First-principles data

Calculations on 1T-MnLi2O2 with mBJ yield a maximum site-projected spin moment of 4.617 μ_B.
Calculations on TiZr2SiO8 (I-4m2, tetragonal) with DFT (PBE) yield a ΔHf of -3.2 eV/atom.
With PET-MAD-S 1.6+D3(BJ) (machine-learned potential), we obtain for MgScTe2I (I-4m2) (remark: without LO-TO splitting) a top zone-centre optical mode of 282 cm^-1.
With DFT (PBEsol), we obtain for cubic TaC a lattice constant a of 4.444 Å, a mass per unit volume of 14.61 g/cm³, a mean nearest-neighbour (NN) spacing of 2.222 Å and a min. NN distance for Ta of 2.222 Å. When it is measured, a = 4.45 Å and the density is 14.65 g/cm³ (cubic, single crystal, 298 K).
Calculations on C15 ZrFe2 (Fd-3m) (-1.5% uniaxial strain along [110]) with DFT (PBE) yield a N(E) within ~0.2 eV of EF of 0.704 states/eV per atom, a degree of spin polarisation around EF of -13.82 % and a maximum site-projected spin moment of 1.898 μ_B. Experiment gives unstrained ZrFe2 (Fd-3m) an ordered moment of 2.11 μB (single crystal, for Fe, 4.2 K, polarized and unpolarized neutron diffraction).
With DFT (PBE), we obtain for SnSi3O8 (R3m, rhombohedral) a mass per unit volume of 2.312 g/cm³, a mean nearest-neighbour (NN) spacing of 1.640 Å, a lattice constant a of 5.463 Å, a c-axis length of 27.60 Å and an avg. NN distance at the Sn site (4 neighbors) of 1.894 Å.
With PBE+D3(BJ), we obtain for ScSbSe3 (R3m, rhombohedral) an electron band mass of 0.76 m0.
With revTPSS, we obtain for BiLiO3 (R-3, rhombohedral) (in the LiNbO3 lattice) (remark: doubtful) a directionally averaged hole effective mass (harmonic mean) of 1.867 m0.
Calculations on zinc blende AlP with GW (G₀W₀@PBE) yield a computed Eg of 2.4 eV. When it is measured, the band gap is 2.43 eV (zinc blende, 298 K).
With PBE+D3(BJ), we obtain for hexagonal InN ((10-10) in-plane biaxial strain of -3%) a V/N of 15 A^3/atom. As measured, unstrained InN (P63mc) has a volume of 15.39 Å³/atom (diffraction).
With MACE-MPA-0 (machine-learned potential), we obtain for Al3Ga2N4As (Imm2, orthorhombic) an arithmetic mean of the Voigt and Reuss shear moduli of 65.33 GPa, a Hill Young's modulus EH of 169.5 GPa, a Hill-averaged Poisson ratio of 0.297, an empirically estimated Vickers hardness of 9.865 GPa, a polycrystalline longitudinal sound velocity of 7.129 km s⁻¹ and a transverse wave speed cT in a polycrystalline solid of 3.829 km s⁻¹.
With PET-MAD-S 1.6+D3(BJ) (machine-learned potential), we obtain for hexagonal CdS ((0001) in-plane biaxial strain of -2.4%) a minimum optical phonon frequency ω_min at the Γ point (imaginary modes negative) of 36.06 cm^-1.
With SevenNet-0 (machine-learned potential), we obtain for Ba2GeTe3 (P-3m1, trigonal) (remark: without LO-TO splitting) a top zone-centre optical mode of 143 cm^-1.
Calculations on YNbO4 (P-4m2) with GW (G₀W₀@LDA) yield a computed Eg of 2.9 eV. In the lab, YNbO4 (C2/c) shows an optical gap of 4.4 eV (at an unstated temperature, from Tauc plots of transmittance, on a single crystal).
With DFT (PBEsol), we obtain for MoIrO5 (Amm2, orthorhombic) ((001) in-plane biaxial strain of +1.6%) a maximum first-shell Ir–neighbour separation r_max of 2.045 Å and a relative change in the (001) interplanar spacing of -0.634 %.
Calculations on CdHgSe2 (P63mc, hexagonal) (in the HgZnSe2 lattice) with HSE06 hybrid DFT yield a computed min. direct gap of 0.814 eV.
Calculations on Fe4MnNb (P-6m2, hexagonal) ((0001) in-plane biaxial strain of +3%) with DFT (PBE) yield a lattice constant a of 4.898 Å, a c-axis length of 7.664 Å, a mass per unit volume of 7.743 g/cm³, a mean nearest-neighbour (NN) spacing of 2.513 Å, a shortest Mn–X distance (X in the first shell) of 2.773 Å and a maximum first-shell Mn–neighbour separation r_max of 2.971 Å.
Calculations on PaNa3F8 (I4/mmm, tetragonal) (under uniaxial strain of +2.4% in the [001] direction, other dimensions fixed) with r2SCAN meta-GGA yield a minimum optical phonon frequency ω_min at the Γ point (imaginary modes negative) of 41.89 cm^-1, a mean high-frequency relative permittivity of 2.170, an isotropically averaged refractive index n(λ → ∞) of 1.473 and a birefringence (ne − no) of -0.009.
With SevenNet-l3i5 (machine-learned potential), we obtain for GdFeCoGe2 (I-4m2) a C44 of 54.76 GPa.
With GLLB-SC, we obtain for Al2GaN3 (P63mc, hexagonal) (+1.8% shear, axes [1-100] and [0001]) a computed min. direct gap of 4.772 eV. In the lab, Al2GaN3 (alloy, P63mc) shows a band gap of 4.87 eV (film, optical transmittance and reflectance).
Calculations on a 2D form of Bi2SeTe2 with DFT (PBE) yield a mean nearest-neighbour (NN) spacing of 3.076 Å, a thickness excluding van der Waals radii of 7.275 Å, a lattice constant a of 4.337 Å and an avg. NN distance at the Bi site (6 neighbors) of 3.095 Å.
Calculations on NbTaNa6O16 (C2, monoclinic) with SevenNet-l3i5 (machine-learned potential) yield a V/N of 14 A^3/atom.
Calculations on SnO (Fm-3m, cubic) with r2SCAN meta-GGA yield a V/N of 16 A^3/atom. As measured, SnO (P4/nmm) has a volume of 17.48 Å³/atom (diffraction).
With PET-OMAD-S (machine-learned potential), we obtain for Ge2InSb3Te4Se4 (Cm) a ΔHf of -0.1 eV/atom.
With DFT-LDA, we obtain for Fe3Co2Ni (P4/mmm) (remark: doubtful: it includes the strain energy of another functional's geometry) a ΔHf of 0.1 eV/atom.
Calculations on InSc2N3 (C2/m, monoclinic) (-1.5% [001] uniaxial strain) with DFT (PBEsol) yield a V/N of 12 A^3/atom.
Calculations on PtPdSe2 (R3m, rhombohedral) with DFT (PBEsol) yield a N(E) within ~0.2 eV of EF of 0.552 states/eV per atom and a Fermi velocity averaged over the Fermi surface of 6.350 10⁵ m/s.
Calculations on Ca2ZrRuO6 (P4/mmm) with AM05 (remark: not the ground state; doubtful: it includes the strain energy of another functional's geometry) yield a ΔHf of -2.5 eV/atom.
With PBE0, we obtain for zinc blende PbSe a computed min. direct gap of 2.364 eV. Experimentally, PbSe (rocksalt, Fm-3m) has a smallest direct gap of 0.29 eV (300 K).
With optB86b-vdW, we obtain for AlScB2N4 (P1, triclinic) (P1 ordering, 67% unlike pairs) (remark: doubtful: it includes the strain energy of another functional's geometry) an energy relative to the Pm ordering of -233.1 meV/atom.
With r2SCAN meta-GGA, we obtain for Pd4GeSi (P-6, hexagonal) ((0001) in-plane biaxial strain of -0.75%) a relative change in the (0001) interplanar spacing of 1.210 %.
With DFT-LDA, we obtain for trigonal Te (P3121) a minimum optical phonon frequency ω_min at the Γ point (imaginary modes negative) of 80.02 cm^-1.